{"formula": "Pt₃Al", "sg": "P4/mbm", "lab value": "Pt3Al (phase not stated): density 17.453 g/cm³ (X-ray)", "xc": "r2SCAN meta-GGA", "modulus of rigidity (G) [GPa]": 83.4, "E [GPa]": 224, "Poisson's ratio ν": 0.35, "D_calc [g/cc]": 17.2, "modulus of hydrostatic compression [GPa]": 242, "universal elastic anisotropy (AU)": 0.30}
{"formula": "Ba₅B₄O₁₀F₂", "sg": "C2/c", "xc": "r2SCAN meta-GGA", "modulus of rigidity (G) [GPa]": 25.9, "E [GPa]": 69.0, "Poisson's ratio ν": 0.33, "D_calc [g/cc]": 4.87, "modulus of hydrostatic compression [GPa]": 67.3, "universal elastic anisotropy (AU)": 0.29}
{"formula": "Cs₃RbNa₂As₂", "sg": "P3m1", "xc": "r²SCAN+rVV10", "modulus of rigidity (G) [GPa]": 8.5, "E [GPa]": 21.4, "Poisson's ratio ν": 0.26, "D_calc [g/cc]": 3.71, "modulus of hydrostatic compression [GPa]": 14.1, "universal elastic anisotropy (AU)": 0.47}
{"formula": "CeB2O4Cl", "sg": "P-1", "xc": "r²SCAN+U", "modulus of rigidity (G) [GPa]": 36.3, "E [GPa]": 94.5, "Poisson's ratio ν": 0.30, "D_calc [g/cc]": 4.06, "modulus of hydrostatic compression [GPa]": 73.8, "universal elastic anisotropy (AU)": 3.1}
{"formula": "PbB4O7", "sg": "Pmn21", "lab value": "density 5.85 g/cm³", "xc": "r2SCAN meta-GGA", "modulus of rigidity (G) [GPa]": 128, "E [GPa]": 303, "Poisson's ratio ν": 0.18, "D_calc [g/cc]": 5.85, "modulus of hydrostatic compression [GPa]": 159, "universal elastic anisotropy (AU)": 0.05}
{"formula": "Mn3Ni5", "sg": "Cmmm", "xc": "r2SCAN meta-GGA", "modulus of rigidity (G) [GPa]": 95.2, "E [GPa]": 240, "Poisson's ratio ν": 0.26, "D_calc [g/cc]": 8.28, "modulus of hydrostatic compression [GPa]": 167, "universal elastic anisotropy (AU)": 1.1}
{"formula": "Mg₃(AsO₄)₂", "sg": "I4̄", "xc": "r2SCAN meta-GGA", "modulus of rigidity (G) [GPa]": 62.6, "E [GPa]": 160, "Poisson's ratio ν": 0.28, "D_calc [g/cc]": 4.01, "modulus of hydrostatic compression [GPa]": 115, "universal elastic anisotropy (AU)": 0.30}
{"formula": "Ta₆NbW₅", "sg": "Immm", "xc": "r2SCAN meta-GGA", "modulus of rigidity (G) [GPa]": 65.3, "E [GPa]": 180, "Poisson's ratio ν": 0.38, "D_calc [g/cc]": 17.1, "modulus of hydrostatic compression [GPa]": 244, "universal elastic anisotropy (AU)": 0.13}
{"formula": "Mg₂VRh₅B₂", "sg": "P4/mbm", "xc": "r2SCAN meta-GGA", "modulus of rigidity (G) [GPa]": 96.5, "E [GPa]": 250, "Poisson's ratio ν": 0.30, "D_calc [g/cc]": 8.31, "modulus of hydrostatic compression [GPa]": 206, "universal elastic anisotropy (AU)": 0.13}
{"formula": "ScZrTa₂C₄", "sg": "I4/mmm", "xc": "r2SCAN meta-GGA", "modulus of rigidity (G) [GPa]": 209, "E [GPa]": 498, "Poisson's ratio ν": 0.19, "D_calc [g/cc]": 9.64, "modulus of hydrostatic compression [GPa]": 270, "universal elastic anisotropy (AU)": 0.03}
{"formula": "HfTi3Bi2As2", "sg": "P3m1", "xc": "r2SCAN meta-GGA", "modulus of rigidity (G) [GPa]": 61.0, "E [GPa]": 154, "Poisson's ratio ν": 0.26, "D_calc [g/cc]": 8.99, "modulus of hydrostatic compression [GPa]": 106, "universal elastic anisotropy (AU)": 0.77}
{"formula": "Ba₃(AsO₄)₂", "sg": "R3̄m", "lab value": "density 5.6 g/cm³ (trigonal)", "xc": "r2SCAN meta-GGA", "modulus of rigidity (G) [GPa]": 36.3, "E [GPa]": 94.3, "Poisson's ratio ν": 0.30, "D_calc [g/cc]": 5.57, "modulus of hydrostatic compression [GPa]": 77.1, "universal elastic anisotropy (AU)": 0.30}
{"formula": "Cu₃Au₂Al₂", "sg": "C2/m", "xc": "r2SCAN meta-GGA", "modulus of rigidity (G) [GPa]": 45.7, "E [GPa]": 124, "Poisson's ratio ν": 0.36, "D_calc [g/cc]": 10.8, "modulus of hydrostatic compression [GPa]": 145, "universal elastic anisotropy (AU)": 2.3}
{"formula": "Y3VPd12", "sg": "P4/mmm", "xc": "r2SCAN meta-GGA", "modulus of rigidity (G) [GPa]": 63.1, "E [GPa]": 165, "Poisson's ratio ν": 0.31, "D_calc [g/cc]": 10, "modulus of hydrostatic compression [GPa]": 145, "universal elastic anisotropy (AU)": 0.30}
{"formula": "LaPtZnGa₂", "sg": "Imm2", "xc": "r2SCAN meta-GGA", "modulus of rigidity (G) [GPa]": 36.2, "E [GPa]": 96.5, "Poisson's ratio ν": 0.33, "D_calc [g/cc]": 9.05, "modulus of hydrostatic compression [GPa]": 96.5, "universal elastic anisotropy (AU)": 0.50}
{"formula": "Hf₂NbSn", "sg": "P4/mmm", "xc": "r2SCAN meta-GGA", "modulus of rigidity (G) [GPa]": 59.5, "E [GPa]": 155, "Poisson's ratio ν": 0.31, "D_calc [g/cc]": 11.6, "modulus of hydrostatic compression [GPa]": 133, "universal elastic anisotropy (AU)": 0.95}
{"formula": "Sr₂BN₂I", "sg": "P2₁/m", "lab value": "Sr2BN2I (monoclinic): density 3.936 g/cm³ (calculated from X-ray cell)", "xc": "r2SCAN meta-GGA", "modulus of rigidity (G) [GPa]": 15.2, "E [GPa]": 40.0, "Poisson's ratio ν": 0.32, "D_calc [g/cc]": 3.91, "modulus of hydrostatic compression [GPa]": 35.8, "universal elastic anisotropy (AU)": 0.40}
{"formula": "Ba₄MgIn₃", "sg": "P4/mmm", "xc": "r2SCAN meta-GGA", "modulus of rigidity (G) [GPa]": 14.5, "E [GPa]": 35.4, "Poisson's ratio ν": 0.22, "D_calc [g/cc]": 4.82, "modulus of hydrostatic compression [GPa]": 21.4, "universal elastic anisotropy (AU)": 1.4}
{"formula": "Zr₂Sn", "sg": "P6₃/mmc", "xc": "r2SCAN meta-GGA", "modulus of rigidity (G) [GPa]": 59.2, "E [GPa]": 151, "Poisson's ratio ν": 0.28, "D_calc [g/cc]": 7.54, "modulus of hydrostatic compression [GPa]": 113, "universal elastic anisotropy (AU)": 0.24}
{"formula": "CrTaO₄", "sg": "P2/c", "lab value": "CrTaO4 (alloy, P42/mnm): shear modulus 107 GPa, Young's modulus 268 GPa, bulk modulus 181 GPa", "xc": "r²SCAN+U", "modulus of rigidity (G) [GPa]": 101, "E [GPa]": 262, "Poisson's ratio ν": 0.30, "D_calc [g/cc]": 7.69, "modulus of hydrostatic compression [GPa]": 221, "universal elastic anisotropy (AU)": 0.45}
{"formula": "SrAg2SiSe2S2", "sg": "C2", "xc": "r2SCAN meta-GGA", "modulus of rigidity (G) [GPa]": 16.7, "E [GPa]": 44.5, "Poisson's ratio ν": 0.33, "D_calc [g/cc]": 4.87, "modulus of hydrostatic compression [GPa]": 41.7, "universal elastic anisotropy (AU)": 0.73}
{"formula": "Ca₂NiRh₂", "sg": "Immm", "xc": "r2SCAN meta-GGA", "modulus of rigidity (G) [GPa]": 36.3, "E [GPa]": 96.0, "Poisson's ratio ν": 0.32, "D_calc [g/cc]": 5.90, "modulus of hydrostatic compression [GPa]": 86.0, "universal elastic anisotropy (AU)": 0.94}
{"formula": "NbTe4", "sg": "P4/ncc", "xc": "r²SCAN+rVV10", "modulus of rigidity (G) [GPa]": 25.7, "E [GPa]": 64.0, "Poisson's ratio ν": 0.25, "D_calc [g/cc]": 6.75, "modulus of hydrostatic compression [GPa]": 42.1, "universal elastic anisotropy (AU)": 1.2}
{"formula": "EuGd2BeO5", "sg": "P21/c", "xc": "r2SCAN meta-GGA", "modulus of rigidity (G) [GPa]": 79.6, "E [GPa]": 203, "Poisson's ratio ν": 0.28, "D_calc [g/cc]": 8.51, "modulus of hydrostatic compression [GPa]": 148, "universal elastic anisotropy (AU)": 0.21}
{"formula": "Sr₄HfN₄", "sg": "P1̄", "xc": "r2SCAN meta-GGA", "modulus of rigidity (G) [GPa]": 34.4, "E [GPa]": 89.8, "Poisson's ratio ν": 0.30, "D_calc [g/cc]": 5.53, "modulus of hydrostatic compression [GPa]": 75.0, "universal elastic anisotropy (AU)": 0.73}
{"formula": "LaPd6Si4", "sg": "P-6m2", "xc": "r2SCAN meta-GGA", "modulus of rigidity (G) [GPa]": 53.2, "E [GPa]": 144, "Poisson's ratio ν": 0.35, "D_calc [g/cc]": 8.52, "modulus of hydrostatic compression [GPa]": 165, "universal elastic anisotropy (AU)": 0.01}
{"formula": "Ru₃AuAl₄", "sg": "Pmmm", "xc": "r2SCAN meta-GGA", "modulus of rigidity (G) [GPa]": 119, "E [GPa]": 298, "Poisson's ratio ν": 0.26, "D_calc [g/cc]": 9.19, "modulus of hydrostatic compression [GPa]": 203, "universal elastic anisotropy (AU)": 0.02}
{"formula": "Ni₇GaAs₂", "sg": "I4/mmm", "xc": "r2SCAN meta-GGA", "modulus of rigidity (G) [GPa]": 68.8, "E [GPa]": 183, "Poisson's ratio ν": 0.33, "D_calc [g/cc]": 8.50, "modulus of hydrostatic compression [GPa]": 181, "universal elastic anisotropy (AU)": 0.99}
{"formula": "C₇H₄S₃", "sg": "C2/c", "xc": "r²SCAN+rVV10", "modulus of rigidity (G) [GPa]": 5.2, "E [GPa]": 13.8, "Poisson's ratio ν": 0.32, "D_calc [g/cc]": 1.71, "modulus of hydrostatic compression [GPa]": 12.5, "universal elastic anisotropy (AU)": 3.2}
{"formula": "Sr₅Au₂N₂", "sg": "C2/m", "xc": "r²SCAN+rVV10", "modulus of rigidity (G) [GPa]": 14.0, "E [GPa]": 37.0, "Poisson's ratio ν": 0.32, "D_calc [g/cc]": 5.47, "modulus of hydrostatic compression [GPa]": 34.0, "universal elastic anisotropy (AU)": 1.5}
{"formula": "La₂Ir₄CuSb₃", "sg": "P4̄m2", "xc": "r2SCAN meta-GGA", "modulus of rigidity (G) [GPa]": 49.8, "E [GPa]": 134, "Poisson's ratio ν": 0.35, "D_calc [g/cc]": 11.8, "modulus of hydrostatic compression [GPa]": 148, "universal elastic anisotropy (AU)": 0.12}
{"formula": "Cs₃As₅O₉", "sg": "P31m", "xc": "r2SCAN meta-GGA", "modulus of rigidity (G) [GPa]": 8.8, "E [GPa]": 22.5, "Poisson's ratio ν": 0.27, "D_calc [g/cc]": 3.95, "modulus of hydrostatic compression [GPa]": 16.6, "universal elastic anisotropy (AU)": 0.10}